formula  space group  case  observed  functional  remark  maximum zone-center phonon frequency (no LO-TO splitting) [cm⁻¹]
TeO3  Pnnm, no. 58  -  -  r2SCAN+D3(BJ)  without LO-TO splitting  846
In3GaAs2Bi2  Pmm2, no. 25  -  -  DFT-PBEsol  without LO-TO splitting  205
K2Sn2PSb  P3m1, no. 156  on the lattice of Rb2Sn2PSb  -  DFT-PBEsol  without LO-TO splitting  261
Zr2InAl  P4/mmm, no. 123  +1% biaxial strain in the (100) plane  -  DFT (r2SCAN)  without LO-TO splitting  298
Cs2InAs  Amm2, no. 38  -  -  DFT-PBEsol  without LO-TO splitting  176
wolframite-type InVO4  -  +0.75% biaxial strain in the (100) plane  unstrained InVO4 (Cmcm): highest zone-centre phonon 918 cm⁻¹ (Raman)  DFT (r2SCAN)  without LO-TO splitting  823
SrFe2C2  I4/mmm, no. 139  -  -  HISS  without LO-TO splitting  622
Ag2CdSiSe4  I-42m  -  -  hybrid DFT (HSE06)  without LO-TO splitting  418
CaGaAlS4  P4/nbm, no. 125  -  -  DFT-PBEsol  without LO-TO splitting  487
AsTe3  P4/mmm, no. 123  -  -  N12  without LO-TO splitting  161
MgIn2SnO6  P-3m1, no. 164  -  -  PET-OMat-S+D3(BJ) (machine-learned potential)  without LO-TO splitting  661
GaZn2Ge  R3m, no. 160  -  -  PET-OMat-S (machine-learned potential)  without LO-TO splitting  165
Sr2Cu  Pnnm  -  -  MACE-MPA-0 (machine-learned potential)  without LO-TO splitting  132
Y2Sc2InN5  Immm, no. 71  -  -  PET-OMAD-S (machine-learned potential)  without LO-TO splitting  610
SnGe  Imm2, no. 44  +3.38% shear strain between [010] and [100]  -  GFN1-xTB (tight binding)  without LO-TO splitting  254
TiNiPd2  P4/mmm  at 3 GPa  -  PET-OMat-S (machine-learned potential)  without LO-TO splitting  229
PbSi3Ge4  P3m1, no. 156  -  -  PET-OMat-S (machine-learned potential)  without LO-TO splitting  440
MnIr2Ga  Fm-3m  -  -  DFT-PBEsol  without LO-TO splitting  248
In4Al2AsPSb4  C2, no. 5  at 3 GPa  -  SevenNet-l3i5 (machine-learned potential)  without LO-TO splitting  378
In5Ga2P5As2  R3m, no. 160  -  -  PET-OMat-S (machine-learned potential)  without LO-TO splitting  342
Sr2HgI4  R-3m, no. 166  on the lattice of Ca2HgI4  -  r2SCAN+rVV10  without LO-TO splitting  182
TiPdSi2  Pmn2_1, no. 31  -  -  DFT-PBEsol  without LO-TO splitting  393
AgCuSn  I4mm  -  -  DFT (r2SCAN)  without LO-TO splitting  167
Mg2Hg3Se3Te2  R3m, no. 160  -1.5% biaxial strain in the (0001) plane  -  DFT (r2SCAN)  without LO-TO splitting  312